Simulation summary

Compound & Space group & System & experiment & Functional & Result \\
\hline
InGaTe & P21/m & (10-2) surface & - & r²SCAN & surface energy σ 0.25 J m-2 \\
(111)-oriented YCu4Ag surface & F-43m, cubic & - & - & the study of adsorption in HSE06+D4 (starting from r2SCAN's structures) & ΔE_S* (HSE06+D4) -3.17 eV \\
Bi31RuO32Se16 & P4mm, tetragonal & - & - & r²SCAN & density ρ 9.34 g/cm^3; E_hull (compound itself excluded from the hull) 36 meV per atom; atomization energy per atom 3.61 eV/atom; density of states at the Fermi level 0.00 per eV per atom \\
Fe13Ge2 & P-1 & - & - & r²SCAN & shear modulus 75 GPa; modulus of elasticity in tension 196 GPa \\
defect chalcopyrite HgIn2Te4 & - & - & band gap 0.86 eV & evGW0 from r2SCAN & lowest direct quasiparticle bandgap at the evGW₀ level 1.52 eV \\
(20-1)-oriented ordered Hf0.75Ti0.25V2 surface & Cm, monoclinic & - & - & the study of adsorption in HSE06+D4 (starting from r2SCAN's structures) & ΔE_H* (HSE06+D4) -1.11 eV \\
PdSi15C16 & Cm & - & - & r²SCAN & ΔHf -0.12 eV/atom \\
Y2InAl2 & Cmmm, orthorhombic & - & - & r2SCAN+rVV10 & elongation of the equilibrium morphology 1.13; flatness of the equilibrium crystal shape 1.046; fractional area of the dominant set of symmetry-equivalent faces on the Wulff polyhedron 28 %; mean specific surface energy of the Wulff polyhedron 1.32 J m-2; 5 nm particle formation energy -0.340 eV/atom; sphericity of the equilibrium crystal shape 0.95 \\
Hf6FeAl2 & P-62m, hexagonal & - & - & r²SCAN & largest local moment 1.27 μB; saturation magnetization 0.00 T; unsigned degree of spin polarisation at EF 0.00 %; lowest energy among non-FM spin configurations, referenced to FM -20 meV per magnetic atom \\
wolframite-type MnMoO4 & P2/c & neutral O vacancy & - & r2SCAN+U & net moment change per monovacancy (ΔM_vac) 0.00 μB \\
realgar (As4S4) & P21/c, monoclinic & C_S & - & the study of a defect (r2SCAN+rVV10, along one configuration coordinate) & FWHM of the defect emission band at 300 K 0.34 eV; HR factor of the defect 15.9 \\
InTa3O9 & C2/c & - & - & HSE06 & computed minimum vertical gap between the valence and conduction bands 5.78 eV; density ρ 5.32 g/cm^3; E_hull (compound itself excluded from the hull) 171 meV per atom \\